DFT results

beta-Ga2O3 in C2/m, (100) surface, 17.9 Å film / DFT (LDA) / E_vac − E_CBM 5.2 eV [expt.: electron affinity = 4 eV (single crystal, (100) face, photoemission spectroscopy)]